Computed values

HSE06 run on CsLuO6Ti2 [Amm2], pressure: 1.5 GPa finished: computed energy band gap = 3.90 eV
TPSS run on bismuth antimonate [Cmmm] finished: computed energy band gap = 0.90 eV
PW91 run on Hf3ZrN4 [Cmmm] (remark: doubtful: it includes the strain energy of another functional's geometry) finished: ΔEf = -1.80 eV per atom
PBEsol run on gallium antimonide, (001)-plane biaxial strain: +3%, cell clamped out of plane finished: frequency of the lowest Γ-point optical mode (negative values denote imaginary frequencies) = 203.9 cm^-1
LDA run on MoS4Sn [Cm], +1.6% strain applied along the [010] axis finished: electronic DOS in a window of about ±0.2 eV centered on the Fermi energy = 0.309 states/eV per atom, energy relative to the unstrained structure = 1.972 meV atom⁻¹, uniaxial stress σ (positive in tension) = 2.103 GPa
PBEsol run on sodium tantalate [R3c] finished: ΔEf = -2.70 eV per atom; vs expt.: NaTaO3 (orthorhombic perovskite, Pnma): formation enthalpy = -1378 kJ/mol, or -2.856 eV/atom (powder, 298 K, oxide melt solution calorimetry with thermochemical cycle)
r2SCAN run on Fe4O11Sr4 [Cmmm], -3% strain applied along the [001] axis finished: electronic DOS in a window of about ±0.4 eV centered on the Fermi energy = 0.193 states/eV per atom, spin polarisation of the electronic states near the Fermi level = -39.73 %, largest atomic spin magnetic moment = 3.821 Bohr magnetons, energy relative to the unstrained structure = 9.492 meV atom⁻¹, uniaxial stress σ (positive in tension) = -8.285 GPa; vs expt.: unstrained Fe4O11Sr4 (Cmmm): ordered moment = 3.55 μB (for Fe, the largest, as the other Fe site stays paramagnetic)
LDA run on HgMoTa2 [Fm-3m] (remark: doubtful) finished: density of states at the Fermi level = 0.284 states/eV per atom, average Fermi velocity = 2.456 10⁵ m/s
HSE06 run on FeMnP2S6, free-standing 2D crystal (remark: doubtful: this k-mesh is coarse for a metal) finished: workfunction = 5.24 eV
PET-OMat-S (machine-learned potential) run on wurtzite copper(I) chloride [P63mc] finished: elastic constant C44 = 10.06 GPa
HSE06@PBE run on zirconium silicate [I41/amd], +1.5% biaxial strain parallel to (100) finished: computed energy band gap = 6.62 eV; vs expt.: unstrained ZrSiO4 (body-centred tetragonal, I41/amd): band gap = 6.5 eV (approximate experimental value)
GLLB-SC run on Br4F2Mg3 [I4/mmm], (001)-plane biaxial strain: +2.4%, cell clamped out of plane finished: CBM effective mass = 0.44 m_e